Calculated properties

Within HSE06, Ba₃NiO₄ in #167 is found to have an enthalpy of formation of -2.28 eV atom⁻¹.
tetragonal tungsten bronze Ba₃Ta₅O₁₅ was studied in r2SCAN, where its shear modulus equals 108 GPa and its modulus of elasticity equals 273 GPa.
NiSnTeO₆ in #163 was studied in r2SCAN+U, where its maximum local magnetic moment equals 1.69 μ_B, its net magnetization equals 0.00 T and its energy of the lowest non-ferromagnetic order relative to the ferromagnetic state equals -1 meV per magnetic atom.
Experiment gives MoO2 (P21/c) a volume of 10.96 Å³/atom (diffraction). Within r2SCAN, tugarinovite (MoO₂) is found to have a mean atomic volume of 10.9 Å³ per atom.
Within r2SCAN, a (210)-oriented surface of ErPtSi in #62 is found to have a specific surface energy of 1.56 J/m^2.
T2-MgAl₂C₂ was studied in r2SCAN+rVV10, where its net magnetization equals 0.00 μB per atom.
Within r2SCAN+rVV10, a neutral Pb vacancy in Tl2PbZrSe4 in C2/c is found to have a vacancy-induced change in total magnetic moment of 0.00 μ_B.
Measurements on InGaP2 (partially ordered, R3m) find an electron mass of 0.08 m_e (film, from linear shift of interface free-electron to acceptor line in GaAs/InGaP2 heterostructure, magneto-photoluminescence). Within HSE06 with spin-orbit coupling where it matters, over all directions, CuPt-ordered InGaP₂ in #160 (carriers: electrons) is found to have an electron band mass of 0.13 m₀.
A (001)-oriented surface of Ta₅GeSi₂ in #140 was studied in r2SCAN, where its specific surface energy equals 2.75 J/m^2.
Sr12MgCo5Si12O42 in P1 was studied in r2SCAN+U, where its enthalpy of formation equals -3.07 eV atom⁻¹.
CrB-type WB was studied in r2SCAN, where its elongation of the equilibrium crystal habit equals 1.05, its flatness of the equilibrium crystal shape equals 1.06, its largest {hkl} Wulff area fraction equals 65.4 %, its ⟨γ⟩_Wulff equals 2.43 J/m^2, its nanoparticle formation energy (size 5 nm) equals -0.155 eV atom⁻¹ and its sphericity of the equilibrium crystal shape equals 0.90.
Within r2SCAN+rVV10, Ag₃₂Sn₇ReSe₃₂ in #8 is found to have a shear modulus of 10 GPa and a modulus of elasticity of 28 GPa.
Within r2SCAN, Ti₆IrGa in #200 is found to have a mean atomic volume of 16.0 Å³ per atom.
In the lab, SbSiTe3 (R-3) shows a band gap of 0.6 eV (powder, optical absorption edge). SbSiTe₃ in #148 was studied in G₀W₀@r2SCAN, where its calculated QP gap at the G0W0 level equals 1.02 eV.
Within r2SCAN+rVV10, Bi7Ge8NbTe20 in Cm is found to have an enthalpy of formation of -0.15 eV atom⁻¹.
Ba₄TiBi₄ in #218 was studied in r2SCAN+rVV10, where its enthalpy of formation equals -1.01 eV atom⁻¹.
Within r2SCAN, a (11-1)-oriented surface of Co₆Al₁₉ in #12 (NM calculation) is found to have a work function φ of 4.22 eV.
Within r2SCAN, InRuO₄ in #13 is found to have a calculated minimum direct band gap of 0.99 eV.
Within r2SCAN, Li₅Sr₂Pd₅ in #47 is found to have an enthalpy of formation of -0.44 eV atom⁻¹.
Within r2SCAN, from the Fermi surface, Zr₂InC MAX phase in #194 is found to have an average unscreened plasma frequency of 3.83 eV.
SrLaMgTaO₆ in #4 was studied in r2SCAN, where its B0 equals 149 GPa.
The (310) surface of Nb2CuSi2 in P4/mbm was studied in r2SCAN, where its specific surface energy equals 1.80 J/m^2.
Pd₅SnP in #123 was studied in r2SCAN, where its shear modulus equals 44 GPa and its modulus of elasticity equals 122 GPa.
Within r2SCAN, Mn10Ge3Si3 in Amm2 is found to have a B0 of 131 GPa.
Within r2SCAN, Ni₂GaGe₃ in #20 is found to have an average formation energy E_f for a vacancy set of 0.98 eV.
Within B3LYP, Ag₁₆Al₇SiB₈NS₃₁ in #1 (NM calculation) is found to have a mean atomic volume of 19.2 Å³ per atom.
Within HSE06, BaAg₂GeTe₄ in #23 is found to have a hole Fermi surface complexity factor (HSE06) of 1.0, a smallest principal hole effective mass (HSE06) of 0.28 m₀, a mh* in the heaviest direction (HSE06) of 0.68 m₀, a minimum vertical separation between the two highest valence bands near the VBM (HSE06) of 1.15 eV, an assured p-type complexity factor at the HSE06 level of 1.0 and an assured HSE06 hole DOS effective mass of 0.41 m₀.
Agᵢ in Hg₂CdTe₃ in #9 was studied in a hydrogen-like model (on r2SCAN+rVV10's band mass) (remark: a hydrogen-like estimate), where its EC − ED equals 0.00 eV and its deepest defect level measured from the nearest band edge equals 0.00 eV.
Within r2SCAN, a (001)-oriented surface of TiV₂N in #129 (remark: on (001), N next to Ti, H to N) is found to have a r2SCAN energy of NH₃ fragments coadsorbed on neighboring sites of 0.18 eV.
Within r2SCAN, Ag16In8B8SeS31 in P1 is found to have a shear modulus of 18 GPa and a modulus of elasticity of 49 GPa.
Interstitial Cl in Ni2GeSi in P21/m was studied in r2SCAN (remark: sensitive to the k-mesh, with the framework broken), where its E_bind (single Cl interstitial) equals -3.84 eV.
Within r2SCAN, a (010)-oriented surface of ZrTi₂Ge in #63 is found to have a specific surface energy of 1.75 J/m^2.